Simulation summary

| Formula | Symmetry | System | experiment | Functional | Computed band gap [eV] |
|---|---|---|---|---|---|
| LuPd2Ag | P4/mmm, No. 123 | with the lattice vectors of ScPd2Ag | - | HSE06 | 0.0 |
| Rh5Zn | P4/mmm, No. 123 | +1.6% biaxial strain parallel to (001) | - | HSE06 | 0.0 |
| InSe | C2/m, No. 12 | - | InSe (γ): band gap = 1.25 eV (direct, bulk) | Hartree-Fock | 7.1 |
| ordered Si0.5Ge0.5 | Pmma, No. 51 | external pressure of 2 GPa | Si0.5Ge0.5 (alloy, amorphous): optical gap = 1.45 eV (film, hydrogenated a-Si,Ge:H, about 50 at.% Ge, glow discharge, Tauc plot) | GFN1-xTB (tight binding) | 0.0 |
| AuPbCl3 | Pm, No. 6 | with the lattice vectors of AgPbCl3 | - | TASK | 4.7 |
| TiNbCoSi2 | I-4m2 | at 7.5 GPa | - | HSE06 | 0.0 |
| Nb2TiSiC4 | P3m1 | +4.5% shear strain between [1-100] and [0001] | - | LAK | 0.0 |
| KNaS | P4/nmm, No. 129 | - | - | HSE06 | 3.3 |
| Mg2Al2S2Se3 | P-3m1, No. 164 | under uniaxial strain of -3% in the [1-100] direction | - | r2SCAN0 | 3.0 |
| Ca2Rh3In | R-3m | - | - | HSE06 | 0.0 |
| ZnMg3S3Se | R3m, No. 160 | +1% biaxial strain parallel to (11-20) | - | sX-LDA | 2.7 |
| MgPtPdSn | Pmmm, No. 47 | - | - | HSE06 | 0.0 |
| ordered K1.5Li1.5P | R-3m, No. 166 | - | - | r2SCAN | 1.7 |
| ZnHfN2 | P3m1 | +4.5% uniaxial strain along [0001], other dimensions held | - | GW (G0W0@r2SCAN) | 3.1 |
| zinc-blende CdTe | - | under uniaxial strain of +0.5% in the [111] direction | unstrained CdTe (F-43m): band gap = 1.4 eV (298 K, direct) | DD-RSH-CAM | 1.5 |
| Mo4Cu | I4/m, No. 87 | with the lattice vectors of Mo4Ag | - | HSE06 | 0.0 |
| CaPd2Ga3 | P6/mmm, No. 191 | - | - | WC | 0.0 |
| Sb2O2Se | I4/mmm, No. 139 | - | - | r2SCAN | 0.2 |
| rock-salt LiCl | Fm-3m | - | band gap = 9.4 eV | WC | 6.4 |
| YZnNiSn2 | I-4m2, No. 119 | - | - | r2SCAN+rVV10 | 0.0 |
| WMo2Cr | Imm2 | - | - | HSE06 | 0.0 |
| Na3TeF | Pm-3m, No. 221 | under uniaxial strain of +3.6% in the [111] direction, other dimensions fixed | - | SCAN0 | 4.1 |
| ordered Ga0.5Al0.5N | R-3m, No. 166 | under uniaxial strain of +2.25% in the [0001] direction | - | PBEsol | 1.7 |
| CuCNTe | P63mc, No. 186 | - | - | RS-DDH | 2.7 |
| ordered In0.5Al0.5P | P3m1, No. 156 | under uniaxial strain of -2.25% in the [0001] direction, other dimensions fixed | In0.5Al0.5P (zincblende random alloy, F-43m): smallest direct gap = 2.6 eV (film, low-temperature optical absorption) | GW (G0W0@r2SCAN) | 2.4 |
| ordered MgAl2.5In0.5 | C222, No. 21 | - | - | HSE12 | 0.0 |
| BaSr3I4Br4 | Pm, No. 6 | - | - | r2SCANh | 4.6 |
| Ca5Mg | P-6m2, No. 187 | - | - | rev-vdW-DF2 | 0.0 |
| CdBi2Te2Se2 | C2, No. 5 | - | - | HSE06 | 0.6 |
| AlBN2 | Pmn21 | -0.5% biaxial strain in the (001) plane | - | DD-PBE0 | 6.1 |
| CdGa4P4Se | R3m, No. 160 | under uniaxial strain of +1% in the [0001] direction | - | GW (G0W0@PBE) | 2.0 |
| SrCaZrPbO6 | R3 | - | - | MS-PBEl | 2.5 |